{"formula": "rocksalt GaN", "sg": "Fm-3m", "case": "-2% biaxial strain in the (111) plane", "xc": "TM", "mean atomic volume [Å³ per atom]": 9.2, "experiment": "unstrained GaN (P63mc): volume = 11.52 Å³/atom (diffraction)"}
{"formula": "MgHg2ZnTe4", "sg": "R3m", "xc": "HSE06", "mean atomic volume [Å³ per atom]": 33.4}
{"formula": "1T-NbS₂", "xc": "r2SCAN+D3(BJ)", "mean atomic volume [Å³ per atom]": 19.3}
{"formula": "Cd₂Zn₄Se₃Te₃", "sg": "P3m1", "xc": "r2SCAN+rVV10", "mean atomic volume [Å³ per atom]": 27.2}
{"formula": "Bi₂O₂S", "sg": "Pnnm", "xc": "r²SCAN", "mean atomic volume [Å³ per atom]": 18.1}
{"formula": "alpha-As2Te3", "sg": "C2/m", "case": "-1.5% uniaxial strain along [001]", "xc": "HSE06+D3(BJ)", "mean atomic volume [Å³ per atom]": 26.3, "experiment": "unstrained As2Te3 (C2/m): volume = 28.25 Å³/atom (diffraction)"}
{"formula": "InAlN2", "sg": "P3m1", "case": "+1% biaxial strain in the (11-20) plane", "xc": "PET-MAD-S 1.6 (machine-learned potential)", "mean atomic volume [Å³ per atom]": 13.0}
{"formula": "SiGe", "sg": "P63mc", "case": "+1% biaxial strain in the (10-10) plane", "xc": "GFN1-xTB (tight binding)", "mean atomic volume [Å³ per atom]": 23.4}
{"formula": "Mo-W-Al compound Mo₄W₃Al", "sg": "Pmmm", "xc": "r²SCAN", "mean atomic volume [Å³ per atom]": 15.6}
{"formula": "WSTe", "sg": "R3m", "case": "-0.5% biaxial strain in the (0001) plane", "xc": "optB88-vdW", "mean atomic volume [Å³ per atom]": 21.8}
{"formula": "Mn-Fe-Ga compound Mn₄FeGa", "sg": "C2/m", "xc": "PET-OMat-S (machine-learned potential)", "mean atomic volume [Å³ per atom]": 12.0}
{"formula": "La2Co2Al", "sg": "Immm", "xc": "HSE06", "mean atomic volume [Å³ per atom]": 20.5}
{"formula": "magnesium indium oxide (MgIn₃O)", "sg": "Pm-3m", "xc": "GGA-PBEsol", "mean atomic volume [Å³ per atom]": 22.0}
{"formula": "Ru-Au-Zn-Sn compound RuAuZnSn", "sg": "F-43m", "xc": "r²SCAN", "mean atomic volume [Å³ per atom]": 16.3}
{"formula": "manganese iron silicide (MnFeSi₈)", "sg": "Cmmm", "xc": "GGA-PBEsol", "mean atomic volume [Å³ per atom]": 14.1}
{"formula": "strontium lanthanum tin oxide (SrLa₂SnO₆)", "sg": "R3", "xc": "r2SCAN+rVV10", "mean atomic volume [Å³ per atom]": 15.5}
{"formula": "strontium hafnium oxide (SrHfO₃)", "sg": "Cmcm", "case": "+1% biaxial strain in the (001) plane", "xc": "PET-MAD-S 1.6+D3(BJ) (machine-learned potential)", "mean atomic volume [Å³ per atom]": 13.7}
{"formula": "strontium iridium iron boride (SrIrFeB₂)", "sg": "I-4m2", "xc": "HSE06", "remark": "doubtful", "mean atomic volume [Å³ per atom]": 15.8}
{"formula": "In₅PAs₄", "sg": "R3m", "xc": "GGA-PBEsol", "mean atomic volume [Å³ per atom]": 27.6}
{"formula": "Ti-Ag-Al compound Ti₂AgAl₃", "sg": "Cmmm", "xc": "LDA", "mean atomic volume [Å³ per atom]": 15.3}
{"formula": "FeNiZn2", "sg": "P4/mmm", "xc": "r²SCAN", "mean atomic volume [Å³ per atom]": 12.1}
{"formula": "CaMg2Sb2", "sg": "P-3m1", "case": "+1% uniaxial strain along [11-20]", "xc": "BLYP", "mean atomic volume [Å³ per atom]": 30.2, "experiment": "unstrained CaMg2Sb2 (P-3m1): volume = 28.51 Å³/atom (diffraction)"}
{"formula": "calcium arsenide (CaAs₂)", "sg": "P2₁/m", "xc": "GGA-PBEsol", "mean atomic volume [Å³ per atom]": 22.0}
{"formula": "GaAl₃P₃As", "sg": "Pmm2", "xc": "r²SCAN", "mean atomic volume [Å³ per atom]": 21.0}